Calculated properties

Calculations on TaP [I41md] (at 8 GPa) with PBEsol yield an elastic tensor component C$_{44}$ of 123.4 GPa, a Hill-averaged Poisson ratio of 0.281, a v$_{L}$ (polycrystal) of 6.009 km s⁻¹, a polycrystalline shear wave velocity of 3.318 km s⁻¹ and a Debye temperature from elastic constants of 446.8 K.
Calculations on CaF2-type nickel disilicide with PBEsol yield a unit cell dimension a of 5.389 Å, a calculated density of 4.875 g/cm^3, an average nearest-neighbour interatomic distance of 2.333 Å, a shortest center-to-vertex distance in the Si coordination polyhedron of 2.333 Å and a distance from silicon to the furthest atom in its first coordination sphere of 2.333 Å. When it is measured, a = 5.41 Å (C1 (CaF2 type)) and the density is 4.83 g/cm³.
With r2SCAN, we obtain for Al$_{5}$RhTa$_{2}$ [P4/mmm] a bulk modulus B$_{0}$ of 156 GPa.
With PBEsol, we obtain for Al$_{2}$GaP$_{2}$As [P3m1] ((0001)-plane biaxial strain: +2%) a volume per atom of 21.8 Å³/atom.
Calculations on wurtzite cadmium selenide ((0001)-plane biaxial strain: -2%) with PBEsol yield an electron effective mass of 0.05 m0. In the lab, unstrained CdSe (P63mc) shows an electron mass of 0.13 m_e (mean value).
With PBEsol, we obtain for B1 calcium oxide (+0.8% uniaxial deformation along [111]) a directionally averaged hole effective mass (harmonic mean) of 0.817 m0, a strain-induced change in total energy of 0.449 meV atom⁻¹ and a uniaxial tensile stress (negative in compression) of 1.523 GPa.
Calculations on SnSiO4 [I-4] with PET-OMat-S (machine-learned potential) yield a volume per atom of 18.5 Å³/atom.
With PET-OMAD-S (machine-learned potential), we obtain for zinc-blende ZnS [F-43m] a modulus of rigidity (Hill average) of 33.25 GPa, an E$_{VRH}$ of 87.01 GPa, an elastic tensor component C$_{11}$ of 102.4 GPa, an elastic tensor component C$_{12}$ of 62.40 GPa, an elastic tensor component C$_{44}$ of 46.74 GPa and a Hill-averaged Poisson ratio of 0.308. In experiments on ZnS (F-43m), the shear modulus is 30.9 GPa (isotropic average of measured elastic constants), the Young's modulus is 87.6 GPa, the C11 is 98.1 GPa (zinc blende), the C12 is 64.4 GPa (zincblende, single crystal, 298 K), the C44 is 46.2 GPa (cubic ZnS structure) and the Poisson's ratio is 0.28 (Cleartran grade).